thortveitite-type indium germanate in C2/m (+3.6% shear strain between [100] and [010]) was studied in PBE, where its calculated minimum direct band gap equals 1.988 eV. Measurements on unstrained In2Ge2O7 (C2/m) find a band gap of 4.43 eV.
Within PBEsol, Nb₂ZrPb₃O₉ in P4mm is found to have a cell volume per atom of 13.6 A^3/atom.
Within PBEsol, Al₂FeLa₃O₉ in P4/mmm (at 4 GPa) (remark: doubtful: the k-mesh, or the interpolation on it, may be too coarse) is found to have a largest local spin magnetic moment μ_spin of 2.191 Bohr magnetons.
Within PET-OMat-S (machine-learned potential), NaInS2 in R-3m is found to have a cell volume per atom of 21.6 A^3/atom. In experiments on NaInS2 (R-3m), the volume is 20.76 Å³/atom (diffraction).